First-principles data

compound	space group	case	theory	remark	result	observed
SnGe2SeTe2	Cm	uniaxial [010] strain of -1.5%	mBJ	-	calculated minimum direct band gap 0.695 eV	-
Ta4Ru	I4/m	-	PBEsol	-	B0 235 GPa	-
rhombohedral KNbO3	R3m	-1% biaxial strain in the (10-10) plane	LDA	-	ε∞ (isotropic average) 5.600; n∞ (orientational average) 2.366	unstrained KNbO3 (Amm2): electronic permittivity 4.69, refractive index 2.3
La2NiSn	Pnma	-	SevenNet-0 (machine-learned potential)	doubtful: it relaxed to a cell whose proportions differ from the given one's by over 8%	cell volume per atom 28 Å³ per atom	-
C6H2Cl2O4	P2_1/c	+2% biaxial strain parallel to (001)	rVV10	-	electron effective mass m* 4.16 m0	-
CsCu2P	I4_1/amd	under an applied pressure of 0.5 GPa	r²SCAN	-	cell volume per atom 30 Å³ per atom	-
Nb5Pb	Cmmm	-	PET-OMat-S (machine-learned potential)	-	cell volume per atom 19 Å³ per atom	-
Sr2NiO4	Fd-3m	-	optB88-vdW	-	magnetic moment 0.6 Bohr magnetons per atom	-
Mn5B6	Cmmm	FM state	PBEsol+SOC	doubtful: the result may owe much to the strain of another method's geometry	magnetic moment 0.8 Bohr magnetons per atom	-
C2N4O4Te3	C2/c	uniaxial [100] strain of +1%	HSE06+D3	-	longest N–X distance (X = first-shell neighbor) 1.897 Å	-
C6H6BrN	P2_1/m	under an applied pressure of 6 GPa	rVV10	-	cell volume per atom 9 Å³ per atom	C6H6BrN (P21/m) at ambient pressure: volume 11.43 Å³/atom (120 K, diffraction)
HgBr2	Cmc2_1	-	HSE06@PBE	-	calculated minimum direct band gap 3.340 eV	band gap 3.3 eV
PtCoCu2Al6	P3m1	-	WC	doubtful: it includes the strain energy of another functional's geometry	E_f -0.5 eV/atom	-
Lu2S3	R-3m	-	rev-vdW-DF2	-	hole eff. mass (directional harmonic avg.) 0.734 m0	-
KReF6	Fm-3m	uniaxial [110] strain of +2%	PET-OMat-S (machine-learned potential)	-	strain energy per atom 0.190 meV per atom; stress along the uniaxial loading direction (positive for tension) 0.114 GPa	-
Sr3Sc2O6	I4/mmm	-	GW (G₀W₀@r²SCAN)	-	calculated minimum direct band gap 4.068 eV	-
Nb8Cu	I4/mmm	-	PBEsol	-	cell volume per atom 17 Å³ per atom	-
Au6InSb	Pmm2	uniaxial [100] strain of -1.5%	r²SCAN	-	cell volume per atom 19 Å³ per atom	-
Fe3GeO4	I-42m	under an applied pressure of 1.5 GPa	r²SCAN	not the ground state	lattice constant a 4.599 Å; c 9.563 Å; crystal density 4.994 g/cm3; ⟨dNN⟩ 1.987 Å; minimum first-shell distance around O 1.947 Å; longest O–X distance (X = first-shell neighbor) 2.248 Å	-
CoNi	P4/nmm	-	PBEsol+SOC	-	electronic DOS in a window of about ±0.2 eV centered on the Fermi energy 1.195 states/eV per atom; maximum spin magnetic moment on a single atom 1.638 Bohr magnetons; largest orbital moment magnitude on any atom 0.073 Bohr magnetons	CoNi (alloy, Fm-3m): ordered moment 1.8 μB (for Co, neutron diffuse scattering)
LaIrSi2	Cmcm	-	r²SCAN	-	electronic DOS in a window of about ±0.2 eV centered on the Fermi energy 0.491 states/eV per atom	-
NiWO4	P2/c	uniaxial [010] strain of +4.5%	HSE06	-	longest O–X distance (X = first-shell neighbor) 2.165 Å; mean transverse normal strain -1.323 %	-
TiPt2S2Se4	P3m1	at 1 GPa	r²SCAN+D3(BJ)	-	lattice constant a 3.614 Å; c 16.00 Å; crystal density 7.508 g/cm3; ⟨dNN⟩ 2.469 Å; minimum first-shell distance around Se 2.479 Å; longest Se–X distance (X = first-shell neighbor) 2.585 Å	-
Cs2Rb2Mg4Sb3As	I4mm	-	PBEsol	-	hole eff. mass (directional harmonic avg.) 0.499 m0; polycrystalline shear modulus in the Voigt-Reuss-Hill approximation 12.98 GPa; VRH-averaged elastic modulus E 32.13 GPa; elastic constant C11 51.50 GPa; elastic constant C12 6.48 GPa	-